Task: estimate the HSE12s result for Be2Cd3STe4 (Imm2, No. 44).
Answer: cell volume per atom 27.4 Å³/atom

Q: What does r²SCAN give for CuAl7 (P4/mmm, No. 123)?
A: The cell volume per atom is 15.3 Å³/atom.

Task: estimate the rigid-ion Morse (force field) result for GdCuO2 (P63/mmc, No. 194) (under biaxial strain of -1% in the (0001) plane) (remark: doubtful: it relaxed to a cell whose proportions differ from the given one's by over 8%).
Answer: cell volume per atom 15.6 Å³/atom

Q: What does HSE give for TiCu2Al (Fm-3m, No. 225)?
A: The cell volume per atom is 13.5 Å³/atom.
Measurements on TiCu2Al (Fm-3m) find a volume of 13.66 Å³/atom (diffraction).

Q: What does r²SCAN give for InGa2P2As (I-4m2)?
A: The cell volume per atom is 22.8 Å³/atom.

Task: estimate the HISS result for NaIrS2 (P-3m1, No. 164).
Answer: cell volume per atom 17.8 Å³/atom

Q: What does PBEsol+SOC give for SnSi3 (P-4m2, No. 115)?
A: The cell volume per atom is 23.3 Å³/atom.

Q: What does HISS+SOC give for W2N (R-3m, No. 166) (under an applied pressure of 8 GPa)?
A: The cell volume per atom is 11.6 Å³/atom.

Task: estimate the SevenNet-0 (machine-learned potential) result for zinc-blende SiGe.
Answer: cell volume per atom 21.9 Å³/atom

Q: What does AM05 give for NbPtNi4 (F-43m)?
A: The cell volume per atom is 11.9 Å³/atom.

Q: What does HSE give for Ba2In3Si (Amm2)?
A: The cell volume per atom is 33.6 Å³/atom.

Task: estimate the r²SCAN result for MnRu2Sb (R-3m, No. 166).
Answer: cell volume per atom 15.0 Å³/atom